First-principles data

HfPtS2Te2 (#8) was studied in PBEsol, where its calculated band gap equals 0.00 eV. Within PBEsol, Mo3RuSi8 (#65) (+1% uniaxial deformation along [010]) is found to have a calculated band gap of 0.00 eV. AlIn2O6Y (#146) (+0.8% uniaxial deformation along [0001]) was studied in HSE06@PBE, where its calculated band gap equals 3.89 eV. Within LDA, AlBN2 (R3m) is found to have a calculated band gap of 3.12 eV. Within HSE06@PBE, a two-dimensional crystal of MoTe4W is found to have a calculated band gap of 1.60 eV. Within GLLB-SC, 2H-S2Sn (+1.6% biaxial (0001) strain at constant perpendicular cell length) is found to have a calculated band gap of 2.17 eV. When unstrained S2Sn (P-3m1) is measured, the band gap is 2.2 eV (298 K, direct). Within PBE, ZrTi4N5 (R-3m) (+1.6% biaxial strain in the (10-10) plane, other dimensions held) is found to have a calculated band gap of 0.00 eV. Within PBE, Sn2GeSi (P3m1) (+1.5% biaxial strain in the (0001) plane, other dimensions held) is found to have a calculated band gap of 0.00 eV. Within LDA, AlGaInN3 (#8) (57% unlike-species pairs, Cm ordering) is found to have a calculated band gap of 1.32 eV. Within HSE06, GePbSi14 (#111) is found to have a calculated band gap of 0.59 eV. TiTaAl6 (Cmmm) (-3% biaxial strain in the (001) plane) was studied in LAK, where its calculated band gap equals 0.00 eV. Within PBE0@PBE, HfPtS2Se2 (P3m1) (+2% uniaxial strain along [1-100], other dimensions held) (remark: doubtful: the step to a band edge, which was taken from another method's bands, may not hold here) is found to have a calculated band gap of 1.91 eV. Mg2Pb3Se5 (#139) (+0.8% uniaxial deformation along [100]) was studied in HSE03, where its calculated band gap equals 0.96 eV. Ge2NiRu (#26) (ε_biax = -1.2% in the (001) plane) was studied in vdW-DF-cx, where its calculated band gap equals 0.00 eV. Within r2SCAN, La2O6RuSc (#87) is found to have a calculated band gap of 0.00 eV. Within HSE06@PBE, θ-Al2O3 (C2/m) (at 2.5 GPa) is found to have a calculated band gap of 6.50 eV. Experiment gives Al2O3 (θ, C2/m) at ambient pressure a band gap of 7.4 eV. Within PBEsol, MgScSe2I (P2/m) (on the lattice of MgAlSe2I) is found to have a calculated band gap of 0.96 eV. Within HSE06@PBE, Al6NP5 (#157) (ε_biax = +2.4% in the (0001) plane) is found to have a calculated band gap of 2.28 eV. Within HSE03, O3SrTi (#160) (in the BaTiO3 lattice) is found to have a calculated band gap of 3.62 eV. In experiments on unstrained O3SrTi (cubic perovskite, Pm-3m), the band gap is 3.2 eV. SnSiC2 (P-4m2) (+1.6% uniaxial strain along [100], other dimensions held) was studied in r2SCAN, where its calculated band gap equals 1.37 eV. Li2MnO8V3 (#160) (-1.5% uniaxial deformation along [0001]) was studied in PBE, where its calculated band gap equals 0.22 eV. HfPtS4 (P2/m) was studied in GW (G₀W₀@PBE), where its calculated band gap equals 1.35 eV. LaLuO3 (#156) (under an applied pressure of 4 GPa) was studied in GW (G₀W₀@PBE) (remark: doubtful: the result may have an error that comes from the set-up or the analysis), where its calculated band gap equals 4.84 eV. In the lab, LaLuO3 (perovskite, Pnma) at ambient pressure shows an optical gap of 5.6 eV. Within PBE, Nb2AsP (Imm2) (+3% uniaxial strain along [010]) is found to have a calculated band gap of 0.00 eV. paraelectric LiNbO3 was studied in PBE, where its calculated band gap equals 2.65 eV. In experiments on LiNbO3 (R3c), the band gap is 3.95 eV (optical absorption). Within HSE06@PBE, Hf5S6Se4 (#164) (20% unlike-species pairs, P-3m1 ordering) is found to have a calculated band gap of 0.93 eV. In experiments on HfS1.2Se0.8 (alloy, CdI2-type layered hexagonal, P-3m1), the band gap is 1.66 eV (300 K, optical absorption). Within HSE06@PBE, defect chalcopyrite Ga2S4Zn (+1% strain along [100], no Poisson relaxation) is found to have a calculated band gap of 3.41 eV. Within rSCAN, Ni3Te2 (#11) (+1% biaxial (001) strain at constant perpendicular cell length) is found to have a calculated band gap of 0.00 eV. A two-dimensional crystal of As3GaIn2Se6Te3 (in the Sb3In2GaSe6Te3 lattice) was studied in HSE06, where its calculated band gap equals 1.22 eV. Within HSE06, Hf2LaNaO6 (#225) (under an applied pressure of 12 GPa) is found to have a calculated band gap of 4.73 eV. Within PBE, cubic CoSe2 (#205) (+1% uniaxial deformation along [111]) is found to have a calculated band gap of 0.00 eV. Experimentally, unstrained CoSe2 (Pa-3) has a band gap of 0 eV (a metal, no gap). Nb2O6Pb (#146) was studied in r2SCAN, where its calculated band gap equals 3.13 eV.